Task: estimate the HISS result for Nb substituting for Pt (site 1 of 2) in a sheet of HfTiPt2Se8 (1 in 4).
Answer: theoretical widest gap near the Fermi level 1.359 eV, theoretical gap between filled and empty levels 1.359 eV, net spin moment of the cell 1 μB and largest spin moment on one atom 0.522 μB

In experiments on CdS (P63mc), the band gap is 2.5 eV.
Task: estimate the DD-r²SCANH result for wurtzite CdS (P63mc).
Answer: theoretical widest gap near the Fermi level 2.769 eV and theoretical gap between filled and empty levels 2.769 eV

When undoped Li2O (Fm-3m) is measured, the optical gap is 6.6 eV (optical absorption).
Task: estimate the r²SCAN+D3(BJ)-ATM result for Re substituting for Li (3-fold site) in Li2O (Pnma) (6.25% Re).
Answer: theoretical widest gap near the Fermi level 3.347 eV and theoretical gap between filled and empty levels 1.571 eV

Q: What does DFT-HSE06 give for Al₂Ga₃N₂P₃ (Cm)?
A: The theoretical widest gap near the Fermi level is 0.920 eV and the theoretical gap between filled and empty levels is 0.920 eV.